Calculated properties

formula, symmetry, case, functional, remark, result, experimental value
Co2Pt, Cmcm, spins up-up-down-down, DFT (LDA), -, highest spin moment of any atom 1.391 μB; relative energy vs. the run started with all spins parallel 148.8 meV per Co atom, -
monoclinic Sr2CuSb2O8, #12, on the lattice of Sr2CuP2O8, DFT (LDA), -, highest spin moment of any atom 0.147 μB, -
Rb2LiCrI6, P-3m1, -2.25% biaxial strain in the (0001) plane, DFT-HSE06, -, highest spin moment of any atom 3.154 μB, -
rhombohedral CsOsBr6, #166, at 4 GPa, DFT-r2SCAN, -, highest spin moment of any atom 2.011 μB, -
hexagonal NpF3, #176, -, PBEsol+SOC, -, highest spin moment of any atom 3.638 μB; maximum absolute site-resolved orbital moment m_orb 4.318 μB, -
LiFeI4, P2/m, spins alternating (001) planes, r²SCAN+rVV10, doubtful: a label or description may not fit the structure that was computed, highest spin moment of any atom 3.782 μB; E − EFM (reference started ferromagnetic) -18.67 meV per Fe atom, -
NaFeClBr3, P1, on the lattice of AgFeClBr3, N12, -, highest spin moment of any atom 3.517 μB, -
monoclinic MnIn2S2Se2, #5, spins parallel, LDA+U, -, highest spin moment of any atom 4.214 μB, -
Co7In, Fm-3m, -, PBEsol+SOC, -, highest spin moment of any atom 1.719 μB; maximum absolute site-resolved orbital moment m_orb 0.097 μB, -
BaMn4O7, P63/m, -, HSE12s, not the ground state, highest spin moment of any atom 4.144 μB, -
orthorhombic VO2, #60, -, DFT-r2SCAN, doubtful: two programs disagree under PBEsol, highest spin moment of any atom 1.141 μB, -
trigonal MnRe2O8, #164, +1.5% biaxial strain in the (0001) plane, r²SCAN+rVV10, not the ground state, highest spin moment of any atom 4.304 μB; E_strain 1.079 meV per atom; average of the two in-plane principal stresses (tension taken as positive) 0.737 GPa, -
monoclinic Cr2Ge4SeTe5, #12, -, DFT-HSE06, -, highest spin moment of any atom 3.877 μB, -
trigonal Ba3FeTa2O9, #164, "+3% biaxial strain in the (0001) plane, other dimensions held", DFT-r2SCAN, "doubtful: the cells may be in different spin or electronic states, so their differences needn't come from the stated change", highest spin moment of any atom 3.642 μB; E_strain 15.36 meV per atom; average of the two in-plane principal stresses (tension taken as positive) 8.210 GPa, -
tetragonal MgZrCoIn, #131, -, HLE17, -, highest spin moment of any atom 1.602 μB, -
RbCrS2O8, P-3, +1.2% shear strain between [0001] and [1-100], DFT-r2SCAN, -, highest spin moment of any atom 2.843 μB; E_strain 0.165 meV per atom; tangential stress 0.307 GPa, -
monoclinic RbGdSeS, #10, -, r²SCAN0, -, highest spin moment of any atom 7.046 μB, -
UCu2P2O10, C2/m, -, HLE17, -, highest spin moment of any atom 0.605 μB, -
BaMnSb2, P4/nmm, -, EV93, -, highest spin moment of any atom 3.926 μB, "BaMnSb2 (I4/mmm): ordered moment = 3.95 μB (for Mn, at 4 K, by neutron diffraction, on a single crystal)"
pyrochlore Gd2Sn2O7, -, -, DFT-HSE06, -, highest spin moment of any atom 6.844 μB, "ordered moment = 6 μB (pyrochlore, for Gd, 0.1 K, powder neutron diffraction)"
hexagonal Tb2O3, -, -1% biaxial strain in the (0001) plane, DFT-r2SCAN, -, highest spin moment of any atom 5.838 μB; E_strain 2.636 meV per atom; average of the two in-plane principal stresses (tension taken as positive) -2.953 GPa, -
tetragonal Fe6PtPdNi2, #99, "-4.5% biaxial strain in the (001) plane, other dimensions held", HISS, -, highest spin moment of any atom 3.282 μB, -
stannite-type CuMn2InSe4, I-42m, -0.5% uniaxial strain along [110], vdW-DF-C09, -, highest spin moment of any atom 4.433 μB, -
monoclinic C14H24CoN2O15As4, #15, on the lattice of C14H24CoN2O15P4, SCAN0, "doubtful: the run may have ended in a false, metastable or unconverged electronic or spin state", highest spin moment of any atom 0.900 μB, -
rhombohedral Mn3WO6, #148, -1% uniaxial strain along [11-20], DFT-HSE06, not the ground state, highest spin moment of any atom 4.562 μB, "unstrained Mn3WO6 (Ni3TeO6-type, R3): ordered moment = 4.2 μB (for Mn, 5 K, neutron powder diffraction)"
Li3CuF6, R3, on the lattice of Li3AgF6, DFT-PBEsol, -, highest spin moment of any atom 1.060 μB, -
rhombohedral MgNiSn2O6, #146, -, MS0, -, highest spin moment of any atom 1.717 μB, -
rhombohedral TiV2MoO6, #146, -, vdW-DF2, doubtful, highest spin moment of any atom 1.491 μB, -
KFeO6Br, P312, at 5 GPa, DFT-HSE06, -, highest spin moment of any atom 1.894 μB, -
tetragonal ZnV2O4, #141, -, DFT-HSE06, -, highest spin moment of any atom 1.819 μB, "ordered moment = 0.65 μB (for V, 1.8 K, neutron powder diffraction)"
O′3-type Na3SbCo2O6, -, spins up-up-down, DFT-r2SCAN, -, highest spin moment of any atom 2.664 μB; relative energy vs. the run started with all spins parallel -247.8 meV per Co atom, "Na3SbCo2O6 (C2/m): ordered moment = 1.79 μB (for Co, 1.5 K, neutron powder diffraction)"
cubic MnTiF6, #225, -1.5% biaxial strain in the (111) plane, DFT-PBEsol, -, highest spin moment of any atom 4.513 μB; magneto-crystalline anisotropy energy per atom (positive values indicate an easy axis) 0.000 meV per atom; MAE per unit volume (positive for easy-axis anisotropy) 0.003 MJ/m³; E_strain 1.842 meV per atom; average of the two in-plane principal stresses (tension taken as positive) -1.070 GPa, -